First-principles data

Fe4 Ni3 in Immm was studied in PBEsol, where its formation energy equals -0.01 eV/atom.
Within LDA, Sc1 Ta1 in P4/mmm is found to have a density of states within about 0.2 eV of the Fermi level of 1.198 states/eV per atom and a mean Fermi velocity of 3.548 10⁵ m/s.
Within PBEsol+D3(BJ), Ga1 In2 Se1 Te2 in Immm (+3% [010] uniaxial strain) is found to have a density of states within about 0.2 eV of the Fermi level of 0.361 states/eV per atom.
Within PBEsol, Co1 Hf6 Ni3 Si6 in Cm (+0.75% biaxial strain parallel to (001)) is found to have a longest distance from Si to its first shell of neighbours of 2.943 Å and a strain normal to the (001) plane of -0.504 %.
Within MACE-MPA-0 (machine-learned potential), Mg1 O6 Sr1 Ti2 in I-42m (remark: without LO-TO splitting) is found to have a highest zone-center phonon frequency of 797 cm-1.
Within PBE, C2 Ge1 Ti4 Zn1 in P-6m2 is found to have a density of 5.359 g/cm³, a mean distance to the nearest neighbour of 2.290 Å, a lattice constant a of 3.076 Å, a lattice constant c of 13.37 Å and a mean distance from the Ge site to its 6 nearest neighbours of 2.765 Å.
Cu1 O4 Sn3 in P4mm was studied in optB88-vdW, where its density of states within about 0.2 eV of the Fermi level equals 0.202 states/eV per atom.
An ultrathin sheet of Ag1 Br4 Sb1 was studied in AM05, where its ionization energy equals 5.80 eV.
Within PW91, Y2GeTiO6 in R32 is found to have a hole mass (harmonic mean over directions) of 2.795 m_e.
CuSiC in F-43m was studied in LDA, where its density of states within about 0.2 eV of the Fermi level equals 0.475 states/eV per atom and its mean Fermi velocity equals 6.302 10⁵ m/s.
Within PBEsol, MgLa2ZrO6 in P21/c (+0.75% uniaxial strain along [100]) (remark: doubtful) is found to have a hole mass (harmonic mean over directions) of 1.701 m_e.
Within PET-MAD-S 1.6 (machine-learned potential), B4 ZnO (+3% biaxial strain parallel to (0001)) (remark: without LO-TO splitting) is found to have a highest zone-center phonon frequency of 518 cm-1. Experimentally, ZnO (P63mc) has a highest zone-centre phonon of 552 cm⁻¹ (the silent B1 mode, at 10 K, by inelastic neutron scattering, on a single crystal).
Within PBEsol, a sheet of GaSe is found to have an ionization energy of 5.85 eV.
Within PBE+D3, Ag1 Cu2 La2 in P4/mbm (remark: without LO-TO splitting) is found to have a highest zone-center phonon frequency of 186 cm-1.
Cd3 Hg2 S2 Te3 in Cm (-3% biaxial strain parallel to (001)) was studied in LDA, where its energy relative to the unstrained cell equals 8.681 meV/atom and its mean in-plane stress, positive in tension equals -1.601 GPa.
Within SevenNet-0 (machine-learned potential), C1 Na4 O1 Te6 in P-62m (remark: doubtful: it relaxed to a cell whose proportions differ from the given one's by over 8%) is found to have a lowest optical phonon at the zone centre (negative if imaginary) of -366.2 cm⁻¹.